Computed values

compound & symmetry & system & functional & remark & result & measured \\
\hline
SnPt2Se6 & No. 164 & - & r2SCAN+D3(BJ)+SOC & - & electronic density of states near the Fermi level (within about 0.2 eV) 0.085 states/eV per atom & - \\
PdMn7 & Fm-3m & - & HSE06 & doubtful & formation energy from the elements 0.06 eV atom⁻¹ & - \\
CaPdRuSiGe & No. 20 & - & AM05 & doubtful: it includes the strain energy of another functional's geometry & formation energy from the elements -0.71 eV atom⁻¹ & - \\
TiNb2Mo3 & No. 38 & - & PET-MAD-S 1.6 (machine-learned potential) & without LO-TO splitting & highest phonon wavenumber at q = 0 (without LO–TO splitting) 248 cm⁻¹ & - \\
α-TiPd & - & - & OFR2 & - & average volume per atom 15.2 Å³ per atom & TiPd (Pm-3m): volume 16.08 Å³/atom (diffraction) \\
delafossite copper(I) gallium oxide & No. 166 & - & GW (G₀W₀@PBEsol) & - & theoretical smallest valence-to-conduction band gap at the same k-point 3.101 eV & CuGaO2 (Pna21): band gap 1.47 eV (powder, diffuse reflectance absorption edge) \\
Hf3TiCN3 & No. 107 & - & PBEsol & - & formation energy from the elements -1.68 eV atom⁻¹ & - \\
LaPdGe2Sn & I4mm & - & HSE06 & - & average volume per atom 22.0 Å³ per atom & - \\
MnAl2 & No. 191 & - & HSE06 & not the ground state; without LO-TO splitting & highest phonon wavenumber at q = 0 (without LO–TO splitting) 348 cm⁻¹ & - \\
YRhPtAu & No. 47 & - & HSE06 & - & bulk modulus B0 160 GPa & - \\
Sn5Ge2Si3 & No. 160 & - & PET-MAD-S 1.6 (machine-learned potential) & - & lowest optical-branch frequency at the BZ center (negative for an imaginary mode) 29.16 cm⁻¹ & - \\
Cu4Hg2SiGeS8 & No. 6 & - & SevenNet-l3i5 (machine-learned potential) & - & average volume per atom 20.1 Å³ per atom & - \\
Na2InGaH4 & Amm2 & +1.6% uniaxial strain along [001] & PET-OMat-S (machine-learned potential) & without LO-TO splitting & highest phonon wavenumber at q = 0 (without LO–TO splitting) 1585 cm⁻¹ & - \\
LaTi3 & No. 187 & - & vdW-DF2 & - & average volume per atom 22.4 Å³ per atom & - \\
scandium orthoaluminate (ScAlO3) & No. 31 & on the lattice of GaAlO3 & HSE06 & - & average nearest-neighbor distance ⟨dNN⟩ 1.762 Å; mean distance between the scandium site and the 4 closest atoms 1.949 Å & - \\
barium disulfide (BaS2) & No. 140 & - & r2SCAN & - & D_calc 4.027 g cm⁻³; average nearest-neighbor distance ⟨dNN⟩ 2.494 Å; cell length a 6.363 Å; c 8.208 Å; mean distance between the barium site and the 8 closest atoms 3.272 Å & BaS2 (YbS2 type, C2/c): density 3.84 g/cm³ (single crystal, X-ray density, X-ray diffraction) \\
epsilon-tantalum mononitride & No. 189 & - & SG4 & - & lowest optical-branch frequency at the BZ center (negative for an imaginary mode) 148.2 cm⁻¹ & - \\
BaSr2ZrAl2O9 & P-3m1 & +1% biaxial strain in the (0001) plane & HSE12+SOC & - & average volume per atom 12.3 Å³ per atom & - \\
Zr6GaSi & P-6m2 & - & PBEsol & - & formation energy from the elements -0.39 eV atom⁻¹ & - \\
Cu4AlGaS6 & No. 8 & - & HISS & - & theoretical band-gap energy 0.00 eV & - \\
MgZnTe2 & No. 115 & - & WC & doubtful: it includes the strain energy of another functional's geometry & formation energy from the elements -0.60 eV atom⁻¹ & - \\
Al2P & No. 164 & - & HSE06 & - & electronic density of states near the Fermi level (within about 0.2 eV) 0.334 states/eV per atom & - \\
NiPTe & No. 156 & - & r2SCAN+rVV10 & - & cell length a 3.652 Å; c 4.691 Å; D_calc 6.658 g cm⁻³; average nearest-neighbor distance ⟨dNN⟩ 2.368 Å & - \\
ZnAlBO4 & No. 82 & - & r2SCAN & without LO-TO splitting & highest phonon wavenumber at q = 0 (without LO–TO splitting) 936 cm⁻¹ & - \\